Calculated properties

formula; symmetry; case; functional; remark; result; experimental value
Be4IrIn; F-43m; on the lattice of Be4IrAl; DFT (r2SCAN); -; calculated lowest direct band-gap energy E_dir 1.232 eV; -
CdHg2Zn2Se5; I-4m2; +1% biaxial strain in the (001) plane; hybrid DFT (HSE06); -; calculated lowest direct band-gap energy E_dir 0.963 eV; -
ordered HgS0.25Se0.25Te0.5; P3m1; -; MVS; -; calculated lowest direct band-gap energy E_dir 0.228 eV; -
ordered Ga0.25Al0.75N; R-3m; ε_biax = -3% in the (0001) plane; optB86b-vdW; -; calculated lowest direct band-gap energy E_dir 4.201 eV; Ga0.25Al0.75N (alloy, P63mc): band gap 5.2 eV (film, doped, 295 K, photoluminescence)
SrPbS2; R-3m; -; hybrid DFT (HSE06); -; calculated lowest direct band-gap energy E_dir 2.478 eV; -
ordered In0.5Ga0.5P0.25Sb0.75; Cm; under an applied pressure of 6 GPa; B1WC; -; calculated lowest direct band-gap energy E_dir 1.180 eV; -
YAlN2; P3m1; -3% uniaxial strain along [1-100]; DFT-PBEsol; -; calculated lowest direct band-gap energy E_dir 2.562 eV; -
Ga2Si4O11; P-1; -; evGW0@r2SCAN; -; calculated lowest direct band-gap energy E_dir 7.081 eV; -
GeTiO4; Cmmm; same cell size and shape as GeSiO4; hybrid DFT (HSE06); -; calculated lowest direct band-gap energy E_dir 3.253 eV; -
InGa3NP2As; Pmm2; (001) biaxial strain, ε_∥ = +3%, ε_⊥ = 0; evGW0@r2SCAN; -; calculated lowest direct band-gap energy E_dir 0.534 eV; -
Tl3VO4; Imm2; -; r2SCAN+SOC; -; calculated lowest direct band-gap energy E_dir 2.768 eV; -
ordered In0.25Ga0.25Al0.5N; P-42m; -; SCAN0; -; calculated lowest direct band-gap energy E_dir 4.096 eV; -
MgSnBr6; R-3; ε_biax = -3% in the (0001) plane; DFT (LDA); -; calculated lowest direct band-gap energy E_dir 1.144 eV; -
Au3TaSe2Te2; Cmm2; same cell size and shape as Ag3TaSe2Te2; hybrid DFT (HSE06); -; calculated lowest direct band-gap energy E_dir 2.061 eV; -
RbSnSb; R3m; -; DFT (LDA); -; calculated lowest direct band-gap energy E_dir 0.342 eV; -
ordered Cs0.2K0.8Cl; Immm; -; DD-RSH-CAM+SOC; -; calculated lowest direct band-gap energy E_dir 8.773 eV; -
ordered Ga0.8Al0.2As0.6Sb0.4; R3m; -; hybrid DFT (HSE06); -; calculated lowest direct band-gap energy E_dir 0.391 eV; -
MgZn2O3; P3m1; ε_biax = +3% in the (0001) plane; hybrid DFT (HSE06); -; calculated lowest direct band-gap energy E_dir 2.746 eV; MgZn2O3 (alloy, P63mc): band gap 3.99 eV (film, optical transmission)
InAlSe2Te; Cm; ε_biax = +1.6% in the (001) plane; r2SCAN+D3(BJ); doubtful: the gap is so narrow that the bands may be crossed or inverted; calculated lowest direct band-gap energy E_dir 0.864 eV; -
BaTaNbO6; Cm; -; evGW0@r2SCAN; -; calculated lowest direct band-gap energy E_dir 6.104 eV; -
ordered In0.25Ga0.75P0.25Sb0.75; P3m1; [0001] axis strained uniaxially by -1%; HSE12+SOC; -; "calculated lowest direct band-gap energy E_dir 0.275 eV; strain-induced change in total energy 1.051 meV/atom; uniaxial normal stress (compression negative) -1.207 GPa"; -
GaAl4P5; I-4m2; on the lattice of GaAl4As5; mBJ; -; calculated lowest direct band-gap energy E_dir 2.577 eV; -
Ca4PCl5; C2/m; +1% uniaxial strain along [100]; hybrid DFT (HSE06); -; calculated lowest direct band-gap energy E_dir 2.857 eV; -
Sn3NO4F3; R3; -; DFT (r2SCAN); -; calculated lowest direct band-gap energy E_dir 1.989 eV; -
Zr2PbGeS6Se2; Cm; ε_biax = +1% in the (100) plane; HSE06+D3(BJ); -; calculated lowest direct band-gap energy E_dir 1.364 eV; -
MgSiO3 post-perovskite; Cmcm; -; hybrid DFT (HSE06); -; calculated lowest direct band-gap energy E_dir 7.038 eV; MgSiO3 (enstatite, Pbca): band gap 8.8 eV (300 K, normal-incidence specular reflectance)
AlBN2; R3m; [0001] axis strained uniaxially by +0.8%; rMGGAC; -; calculated lowest direct band-gap energy E_dir 4.834 eV; -
HfSn2S5Se; P3m1; -; DFT-PBEsol; -; calculated lowest direct band-gap energy E_dir 1.117 eV; -
ordered Hf0.5Zr0.5STe; Cm; -; r2SCAN+D3(BJ); doubtful: the gap is so narrow that the bands may be crossed or inverted; calculated lowest direct band-gap energy E_dir 0.430 eV; -
In2GaF5; I4mm; -; hybrid DFT (HSE06); -; calculated lowest direct band-gap energy E_dir 3.496 eV; -
RbGaTe2; I4/mcm; -; CAM-B3LYP; -; calculated lowest direct band-gap energy E_dir 4.635 eV; -
GaSF; R3m; -; BLYP+D3(BJ); -; calculated lowest direct band-gap energy E_dir 2.978 eV; -